Calculated properties

1. orthorhombic BaSrZrTiO6 in Pmm2: PBEsol energy of formation -3.30 eV/atom
2. rhombohedral Sn4GeSTe4 in R3m, (11-20)-plane biaxial strain: +2%: PBE volume 31.5 Å³/atom
3. GeSi3C6 in Cm, -1.2% biaxial strain in the (010) plane: CHGNet 0.3.0 (machine-learned potential) (remark: doubtful: it relaxed to a cell whose proportions differ from the given one's by over 8%) volume 9.5 Å³/atom
4. red mercuric iodide: LDA (VWN) calculated band gap 0.87 eV; vs lab value: band gap 2.15 eV (298 K)
5. tetragonal MnFeNi6 in P4/mmm, under biaxial strain of +1.6% in the (001) plane, other dimensions fixed: LDA net moment 1.11 μB/atom
6. Y2CoGa8 in P4/mmm: r2SCAN+SOC volume 17.7 Å³/atom
7. rhombohedral Co3PtPd8Ni4 in R3m, at p = 4 GPa: PBEsol density of states within about 0.4 eV of the Fermi level 1.317 states/eV per atom, spin polarisation near the Fermi level -53.26 %, largest spin moment on one atom 1.982 μB
8. tetragonal Pt2Sb in P4/nmm: PBE density of states within about 0.2 eV of the Fermi level 0.478 states/eV per atom
9. tetragonal chromium nitride in I4/mmm: rVV10 bulk modulus 240 GPa; vs lab value: CrN (Pnma): bulk modulus 262 GPa (powder, 295 K, synchrotron XRD in a diamond-anvil cell)
10. In2BSbAs2 in Imm2: HSE06 calculated band gap 0.87 eV
11. hexagonal IrRh2Co9 in P-62m, (0001)-plane biaxial strain: +1.5%: MACE-MPA-0 (machine-learned potential) volume 12.3 Å³/atom
12. α-lithium oxide: r²SCAN volume 7.9 Å³/atom; vs lab value: volume 8.22 Å³/atom (diffraction)
13. trigonal VNbS2Se2 in P3m1: vdW-DF-cx density of states within about 0.2 eV of the Fermi level 0.673 states/eV per atom, spin polarisation near the Fermi level -20.10 %, largest spin moment on one atom 0.789 μB
14. tetragonal Sr2TiRuO6 in P4/mbm: PBE largest spin moment on one atom 1.232 μB, energy relative to the I4/m order 7.959 meV/atom
15. hexagonal gallium nitride in P6_3/mmc, at p = 10 GPa: PBEsol shear modulus (Hill average) 99.40 GPa, Young's modulus (Hill average) 259.4 GPa, elastic constant C11 420.4 GPa, elastic constant C12 238.2 GPa, elastic constant C13 144.3 GPa; vs lab value: GaN (P63mc) at ambient pressure: shear modulus 118 GPa, Young's modulus 295 GPa (nanoindentation)
16. tetragonal Co4BC in I422: PBEsol volume 8.3 Å³/atom
17. orthorhombic TaW in Cmmm: PBE volume 17.0 Å³/atom
18. monoclinic Na2CoSnO4 in C2/m: r2SCAN+rVV10 (remark: doubtful) hole mass (harmonic mean over directions) 5.728 m_e
19. trigonal TaSi2CGe2 in P3m1: PBEsol density of states within about 0.2 eV of the Fermi level 0.355 states/eV per atom
20. tetragonal Pb2AlTaO6 in P4/mmm, (001)-plane biaxial strain: -0.5%: PBEsol calculated smallest direct gap 1.576 eV
21. MgCuZn in Imma, +2% uniaxial strain along [100]: PBEsol longest distance from Mg to its first shell of neighbours 3.099 Å, mean transverse strain -0.391 %
22. CdCl2-type CoCl2 in R-3m: revPBE+U largest spin moment on one atom 2.719 μB; vs lab value: ordered moment 3 μB (rhombohedral, for Co, neutron diffraction)
23. HgBa2Ca2Zn3O8 in P4/mmm, -0.8% uniaxial strain along [100]: PET-OMAD-S (machine-learned potential) volume 15.0 Å³/atom
24. rhombohedral ordered Hf0.4Ti0.6C in R-3m: PBE density of states within about 0.2 eV of the Fermi level 0.156 states/eV per atom